IrSi3P3 (P1) / DFT (r2SCAN) / V/N: 16.7 Å³/atom
RbHgSb (P6₃/mmc, No. 194) / r2SCAN+rVV10 / V/N: 36.1 Å³/atom
Ba₂FeInO₆ (Fm-3m, No. 225) / r2SCAN+U / V/N: 13.3 Å³/atom
Lu2Ni2Al (Immm) / DFT (r2SCAN) / V/N: 17.5 Å³/atom
Li₈Mn₂Pd₂O₁₁ (P1, No. 1) / r2SCAN+U / V/N: 9.0 Å³/atom
SrMnF₆ (Fm-3m, No. 225) / r2SCAN+U / V/N: 18.7 Å³/atom
USb₂ (uranium diantimonide) (P4/nmm, No. 129) / r2SCAN+rVV10 / V/N: 27.4 Å³/atom; vs expt.: volume 26.59 Å³/atom (diffraction)
Ag₅Zn (P4/mmm, No. 123) / DFT (r2SCAN) / V/N: 16.7 Å³/atom
NdCoSi₂ (Cmcm, No. 63) / DFT (r2SCAN) / V/N: 17.1 Å³/atom
CoIr (C2/m) / DFT (r2SCAN) / V/N: 12.7 Å³/atom
CaAg₁₀Zn₂ (Fmmm, No. 69) / DFT (r2SCAN) / V/N: 18.2 Å³/atom
Ni₃PdGe₄ (Pm, No. 6) / DFT (r2SCAN) / V/N: 14.0 Å³/atom
FeCo₆Ga₃ (P2₁/m, No. 11) / DFT (r2SCAN) / V/N: 11.6 Å³/atom
Ag₂InSiTe₄ (Fmm2, No. 42) / r2SCAN+rVV10 / V/N: 31.5 Å³/atom
Ni₃AgZn₄ (R-3m, No. 166) / DFT (r2SCAN) / V/N: 12.6 Å³/atom
Ca2Au3GaGe4 (P-4m2) / DFT (r2SCAN) / V/N: 20.3 Å³/atom
FeCo₂ (Cmmm, No. 65) / DFT (r2SCAN) / V/N: 11.3 Å³/atom
BaCaPdAg (R3m, No. 160) / DFT (r2SCAN) / V/N: 30.0 Å³/atom
KTl₂VF₆ (P2₁/c, No. 14) / r2SCAN+U / V/N: 17.6 Å³/atom
RbNaZnTe₂ (C2/c, No. 15) / r2SCAN+rVV10 / V/N: 34.6 Å³/atom
Li₃GaF₆ (lithium hexafluorogallate) (C2/c, No. 15) / DFT (r2SCAN) / V/N: 10.0 Å³/atom; vs expt.: volume 10.22 Å³/atom (293 K, diffraction)
La₅Sc₄ (I4/mmm, No. 139) / DFT (r2SCAN) / V/N: 31.9 Å³/atom
HgNi₂S₃ (P-3m1, No. 164) / DFT (r2SCAN) / V/N: 16.9 Å³/atom
Mg₂BiS (R-3m, No. 166) / DFT (r2SCAN) / V/N: 22.2 Å³/atom